Compound	Space group	Case	expt.	Theory	Remark	Result
AlCaSiZn2	Imm2	-	-	PET-OMat-S (machine-learned potential)	-	wavenumber of the lowest-lying optical phonon at the Brillouin zone centre (negative if imaginary) 103.7 cm^-1
Sc4AlN5	I4/m	-	-	r2SCAN	-	wavenumber of the lowest-lying optical phonon at the Brillouin zone centre (negative if imaginary) -65.25 cm^-1
Ag3SF	R3	-	-	r2SCAN	-	wavenumber of the lowest-lying optical phonon at the Brillouin zone centre (negative if imaginary) 52.17 cm^-1
RhSb	P63/mmc	-	-	r2SCAN	-	wavenumber of the lowest-lying optical phonon at the Brillouin zone centre (negative if imaginary) 97.22 cm^-1
RaGa2H6	R3m	-	-	r2SCAN	-	wavenumber of the lowest-lying optical phonon at the Brillouin zone centre (negative if imaginary) -273.2 cm^-1; mean clamped-ion dielectric constant 3.416; directionally averaged long-wavelength refractive index 1.848; birefringence n∥ − n⊥ relative to the optic axis -0.060
Co4NbTa4W2Zr	Amm2	+0.75% biaxial strain in the (001) plane	-	r2SCAN	-	wavenumber of the lowest-lying optical phonon at the Brillouin zone centre (negative if imaginary) 78.18 cm^-1
BiCuO4	I-4	-	-	PET-MAD-S 1.6 (machine-learned potential)	-	wavenumber of the lowest-lying optical phonon at the Brillouin zone centre (negative if imaginary) 165.9 cm^-1
AlGaNP	P1	+2.25% uniaxial strain along [100]	-	r2SCAN	-	wavenumber of the lowest-lying optical phonon at the Brillouin zone centre (negative if imaginary) 109.4 cm^-1
ReV2	P-3m1	-	-	PBEsol	-	wavenumber of the lowest-lying optical phonon at the Brillouin zone centre (negative if imaginary) 227.0 cm^-1; ρab (phonon-limited, 300 K) 5.895 μΩ-cm; c-axis electron-phonon resistivity at 300 K 4.970 μΩ-cm; electron-phonon coupling constant λ 0.214; electronic mean free path at T = 300 K 15.49 nm
orthorhombic cadmium diphosphide	-	-1% uniaxial strain along [010]	unstrained CdP2 (P43212): refractive index = 3.422 (single crystal, at 632.8 nm, in the basal plane, 293 K); unstrained CdP2 (tetragonal): electronic permittivity = 7.7 (single crystal, along c, 300 K, infrared reflectivity oscillator fit)	PBEsol	-	wavenumber of the lowest-lying optical phonon at the Brillouin zone centre (negative if imaginary) 56.53 cm^-1; mean clamped-ion dielectric constant 10.05; directionally averaged long-wavelength refractive index 3.170
Bi4S7Sn	P-3m1	-	-	rVV10	-	wavenumber of the lowest-lying optical phonon at the Brillouin zone centre (negative if imaginary) 17.83 cm^-1
HfP2Si2Ta	P4mm	-	-	PBEsol	-	wavenumber of the lowest-lying optical phonon at the Brillouin zone centre (negative if imaginary) 99.56 cm^-1
Ta7Mo	Cmmm	-2.4% biaxial strain in the (010) plane	-	PBEsol	-	wavenumber of the lowest-lying optical phonon at the Brillouin zone centre (negative if imaginary) 99.48 cm^-1
Ca2SiSr	P4/mmm	-	-	HSE06	-	wavenumber of the lowest-lying optical phonon at the Brillouin zone centre (negative if imaginary) 58.19 cm^-1
CaCu2Se2	P-3m1	-	-	LDA	-	wavenumber of the lowest-lying optical phonon at the Brillouin zone centre (negative if imaginary) 51.31 cm^-1
HfW2O8	P-3m1	-	-	rVV10	doubtful: it relaxed to a cell whose proportions differ from the given one's by over 8%	wavenumber of the lowest-lying optical phonon at the Brillouin zone centre (negative if imaginary) 27.52 cm^-1